Computed values

* KLi2VO4 (space group I-42m), at p = 2.5 GPa: HSE06 hybrid DFT computed smallest valence-to-conduction band gap at the same k-point 5.540 eV
* Cd2Zn3Se3TeS (space group Cm): ωB97X computed smallest valence-to-conduction band gap at the same k-point 5.898 eV
* GeSi2 (space group I4_1/amd), (001) in-plane biaxial strain of +2.4%: HSE06 hybrid DFT computed smallest valence-to-conduction band gap at the same k-point 0.678 eV
* SnPtSe4 (space group Imma): r2SCAN+rVV10 computed smallest valence-to-conduction band gap at the same k-point 0.586 eV
* YAgGe2S4 (space group P2/m): HSE06 hybrid DFT computed smallest valence-to-conduction band gap at the same k-point 1.584 eV, orientationally averaged effective hole mass (harmonic average) 0.265 m_e
* BaLaCuS2Se (space group Cmcm): DD-PBE0 computed smallest valence-to-conduction band gap at the same k-point 2.519 eV
* PbZn3STe3 (space group R3m), on the lattice of HgZn3STe3: HSE06 hybrid DFT computed smallest valence-to-conduction band gap at the same k-point 1.412 eV
* Ga2Se2Te (space group I41md): r2SCAN-L computed smallest valence-to-conduction band gap at the same k-point 2.041 eV
* HgPbS2 (space group P-4m2), at p = 1.5 GPa: PBE0+SOC computed smallest valence-to-conduction band gap at the same k-point 2.178 eV
* NaSc2BiO6 (space group R3), at p = 16 GPa: HSE06 hybrid DFT computed smallest valence-to-conduction band gap at the same k-point 3.934 eV
* Cs2PbBr2At2 (space group I4/mmm), at p = 1.5 GPa: HSE06 hybrid DFT computed smallest valence-to-conduction band gap at the same k-point 2.473 eV
* MoO3-II (space group P21/m), +4.5% biaxial strain in the (001) plane: HSE06 hybrid DFT computed smallest valence-to-conduction band gap at the same k-point 4.567 eV [experiment: MoO3 (orthorhombic alpha-MoO3, Pnma): smallest direct gap = 3.2 eV (nanostructure, diffuse reflectance spectroscopy)]
* ordered In0.25Ga0.75Te0.5S0.5 (space group P3m1): HSE06+D3(BJ) computed smallest valence-to-conduction band gap at the same k-point 0.685 eV, orientationally averaged effective hole mass (harmonic average) 0.294 m_e
* CsRbNaAlH6 (space group F-43m), (001) in-plane biaxial strain of -1%: HISS computed smallest valence-to-conduction band gap at the same k-point 4.197 eV
* TaIrGe (space group F-43m): DFT (PBEsol) computed smallest valence-to-conduction band gap at the same k-point 1.603 eV
* ordered In0.5Ga0.5S0.5Se0.5 (space group P6_3mc), sheared by +0.75% between the [1-100] and [0001] axes: optB88-vdW computed smallest valence-to-conduction band gap at the same k-point 0.731 eV